tetragonal ErNiZnSi2 (112) (space group P4/nmm), no spin | r²SCAN | E_vac − EF 4.31 eV
CaTiTa3V2Co2Ru4Sb7 (space group R3m) | Boltzmann equation in r2SCAN | wave-like tunneling fraction of the lattice thermal conductivity at 300 K from the Boltzmann transport equation with r2SCAN 2.63 % | κph anisotropy (most conductive over least conductive direction) at T = 300 K in r2SCAN 3.4 | r2SCAN phonon thermal conductivity κph in the direction of poorest heat conduction at 300 K 2.60 W/mK | r2SCAN average phonon linewidth-to-frequency ratio at 300 K 0.6 % | orientation-averaged phonon thermal conductivity at 300 K from r²SCAN Boltzmann transport calculations 6.78 W/mK
tetragonal Cu3GeSe4 (space group I-42m) | anisotropic Eliashberg theory in r2SCAN | anisotropic Migdal–Eliashberg critical temperature Tc calculated with r²SCAN 0.0 K
hexagonal NbBe2C2 (space group P63/mmc) | r²SCAN | cell volume per atom 8.6 Å³ per atom
Ba4ZnGa12Sn4P6 (space group I-43m) | r²SCAN | cell volume per atom 23.8 Å³ per atom
α-manganese(II) telluride, temperature: 300 | Boltzmann equation in the hybrid HSE06 (remark: without scattering by spins) | average lattice thermal conductivity at 300 K from the Boltzmann transport equation (HSE06) 1.90 W/mK | κL along the lowest-κ direction at 300 K (HSE06, BTE) 1.58 W/mK | HSE06 Boltzmann-transport lattice thermal conductivity anisotropy (highest/lowest direction) at 300 K 1.61; vs expt.: thermal conductivity 0.013 W/(cm K) (298 K, stoichiometric)
cubic lanthanum zirconate (La2Zr2O7) (space group Fd-3m), temperature: 300 | Boltzmann equation in PET-MAD, on a structure that the potential relaxed and DFT didn't | coherence fraction κC/κL at 300 K (MLIP, BTE) 30.63 % | relative contribution of four-phonon processes to the scattering of heat-carrying modes at 300 K, from the Boltzmann transport equation with a machine-learned potential 17.4 % | phonon mean free path at 50% cumulative lattice thermal conductivity at 300 K (BTE, machine-learning potential) 4.7 nm | phonon thermal conductivity along a at 300 K from the BTE with MLIP force constants 1.97 W/mK | bb component of the lattice thermal conductivity tensor at 300 K (BTE with MLIP force constants) 1.97 W/mK | κL along c at 300 K (MLIP-BTE) 1.97 W/mK; vs expt.: thermal conductivity 2.14 W/(m K) (polycrystal, 95.5% dense, 295 K, laser flash)
rhombohedral Ba3Y4O9 (space group R-3c) | r²SCAN | cell volume per atom 17.0 Å³ per atom
orthorhombic strontium hafnate (space group Pnma) | Boltzmann equation in the hybrid HSE06 | off-diagonal share of the lattice thermal conductivity at 300 K in an HSE06 BTE calculation 11.97 % | ratio of the largest to the smallest principal lattice thermal conductivity at 300 K calculated with the HSE06 hybrid functional 1 | phonon thermal conductivity κph at 300 K in the direction of poorest heat conduction, calculated with HSE06 4.33 W/mK | mean phonon Γ/ω (HSE06, 300 K) 2.8 % | average lattice thermal conductivity at 300 K from the Boltzmann transport equation (HSE06) 4.42 W/mK; vs expt.: thermal conductivity 5.125 W/(m K) (polycrystal, 300 K)
cubic trifluorosulfonium tetrafluoroborate ((SF3)(BF4)) (space group P23) | r2SCAN+rVV10 | cell volume per atom 14.6 Å³ per atom; vs expt.: (SF3)(BF4) (Pnma): volume 13.77 Å³/atom (diffraction)
Sc3Si2B4 (space group P-62m) | r2SCAN+rVV10 | net magnetic moment μ 0.00 μ_B/atom
monoclinic Cs2CuVO4 (space group C2/m) | r2SCAN+U | cell volume per atom 22.5 Å³ per atom
RbCuHfS3 (space group Cmcm) | r2SCAN+rVV10 | bulk modulus K 48 GPa
hexagonal LiVMo2Se6 (space group P63/mcm), temperature: 300 | Boltzmann equation in PET-MAD, on a structure that the potential relaxed and DFT didn't | coherence fraction κC/κL at 300 K (MLIP, BTE) 2.32 % | relative contribution of four-phonon processes to the scattering of heat-carrying modes at 300 K, from the Boltzmann transport equation with a machine-learned potential 4.2 % | phonon mean free path at 50% cumulative lattice thermal conductivity at 300 K (BTE, machine-learning potential) 51.9 nm | phonon thermal conductivity along a at 300 K from the BTE with MLIP force constants 16.74 W/mK | bb component of the lattice thermal conductivity tensor at 300 K (BTE with MLIP force constants) 16.74 W/mK | κL along c at 300 K (MLIP-BTE) 0.89 W/mK
n = 3 Ruddlesden-Popper Ca4Ti3O10 | r²SCAN | cell volume per atom 11.7 Å³ per atom
cubic LaSb3O6 (space group P4332), temperature: 300 | Boltzmann equation in PET-MAD, on a structure that the potential relaxed and DFT didn't | direction-averaged lattice thermal conductivity at 300 K from the phonon BTE with a machine-learning interatomic potential 1.04 W/mK | largest principal value of the lattice thermal conductivity tensor at 300 K (machine learning interatomic potential, phonon BTE) 1.04 W/mK | smallest eigenvalue of κ_lat (ML potential, phonon BTE, T = 300 K) 1.04 W/mK | highest-to-lowest directional ratio of lattice thermal conductivity κl at 300 K obtained by solving the BTE with a machine learning potential (MLP) 1.00 | MLIP-BTE average κ_lat at 300 K with no isotope scattering 1.04 W/mK | average fractional linewidth Γ/ω at T = 300 K from the phonon BTE with an ML potential 3.19 %